At the PBE+D3(BJ) level, a two-dimensional structure of ZrPCl (space group P3m1, #156) (2L) (remark: doubtful) shows a VBM depth below vacuum of 5.12 eV. At the PBE level, the (100) face of SiGeO4 (space group Cmmm, #65) (12.3 Å thin film) shows a VBM depth below vacuum of 8.02 eV. At the PBE+D3(BJ) level, a two-dimensional structure of InLiBr2I2 (space group P2/m, #10) (2L) shows a VBM depth below vacuum of 6.66 eV. At the PBEsol level, the (10-10) face of scandium indium aluminum oxide (ScInAl2O6) (space group P-3m1, #164) (11.2 Å thin film) shows a VBM depth below vacuum of 5.77 eV. According to LDA, a two-dimensional structure of ZrSSe (space group P-3m1, #164) (1-layer-thick film) (remark: doubtful) has a VBM depth below vacuum of 5.95 eV. At the PBEsol level, the (100) face of Hg5Se4Te (space group I-4m2, #119) (6.6 Å thin film) shows a VBM depth below vacuum of 5.10 eV. According to LDA, a two-dimensional structure of α-SnSe (1-layer-thick film) has a VBM depth below vacuum of 4.62 eV. Measurements on SnSe (orthorhombic (GeS-type, Pnma)) find an ionisation energy of 4.92 eV ((100) face, XPS secondary cut-off). According to r²SCAN, the (001) face of rocksalt YN (7.3 Å thin film) has a VBM depth below vacuum of 3.28 eV. According to PBE+D3(BJ), a two-dimensional structure of cadmium hafnium chloride (CdHfCl6) (space group R3, #146) (3L) (remark: doubtful: the reference from which the result counts may be unsound) has a VBM depth below vacuum of 7.97 eV. According to PBE, the (001) face of sodium tin sulfide (Na4SnS4) (space group P-42_1c, #114) (10.4 Å thin film) has a VBM depth below vacuum of 5.64 eV. At the PBEsol level, the (100) face of zirconium oxide (ZrO2) (space group P4_2/nmc, #137) (3.6 Å thin film) shows a VBM depth below vacuum of 6.16 eV. According to HSE06@PBE, the (100) surface of HfO2 (space group P42/nmc) (3.5 Å film) has a VBM depth below vacuum of 7.17 eV.